First-principles data

CaY2O4 [Fd-3m] by DFT-HSE06 => calculated Eg^dir 5.92 eV
wolframite-type magnesium wolframate by rev-vdW-DF2 => calculated Eg^dir 3.40 eV; vs experiment: band gap = 4.06 eV (wolframite, direct, optical absorption)
Ba2CuO2I [#12] by DFT-HSE06 => calculated Eg^dir 3.72 eV
lithium hexafluoroaurate (LiAuF6) [#148] by DFT-r2SCAN => calculated Eg^dir 2.66 eV
Sr2PBr [#166] by DFT-HSE06 => calculated Eg^dir 2.36 eV
ZnBeO2 [Pmc21] by r2SCAN+rVV10 => calculated Eg^dir 3.15 eV
MgSnI4 [P2/c] by DFT-HSE06 => calculated Eg^dir 3.08 eV
Na4CO4 [P-1] by DFT-HSE06 => calculated Eg^dir 4.97 eV
CsNa2BaH5 [C2] by DFT-HSE06 => calculated Eg^dir 4.21 eV
barium monouranate (BaUO4) [#166] by DFT-HSE06 => calculated Eg^dir 3.71 eV
MgTeO4 [#30] by DFT-HSE06 => calculated Eg^dir 3.38 eV
Ge2TeS3 [#5] by DFT-HSE06 => calculated Eg^dir 2.55 eV
MgWO3 [P-1] by DFT-r2SCAN => calculated Eg^dir 0.67 eV
BaHgO2 [R-3m] by DFT-HSE06 => calculated Eg^dir 4.01 eV
PbHfF6 [#67] by DFT-r2SCAN => calculated Eg^dir 5.71 eV
ScInSe2 [#166] by DFT-HSE06 => calculated Eg^dir 1.52 eV
AlGeSe [#164] by DFT-HSE06 => calculated Eg^dir 1.45 eV
BaSbF5 [Pbcm] by DFT-HSE06 => calculated Eg^dir 6.25 eV, calculated energy gap including spin-orbit interaction 6.08 eV
PbSiO4 [#141] by DFT-r2SCAN => calculated Eg^dir 0.89 eV
Sr3Sn2O7 [#139] by DFT-HSE06 => calculated Eg^dir 4.39 eV
CsPbOF [P4/nmm] by r2SCAN+rVV10 => calculated Eg^dir 2.83 eV
KGe2N3 [#36] by DFT-HSE06 => calculated Eg^dir 3.25 eV
K3AlO3 [#12] by DFT-HSE06 => calculated Eg^dir 4.62 eV
chalcopyrite zinc tin diarsenide [#122] by DFT-HSE06 => calculated Eg^dir 0.76 eV; vs experiment: band gap = 0.7 eV (polycrystal, thermal gap from Arrhenius slope of high-temperature conductivity)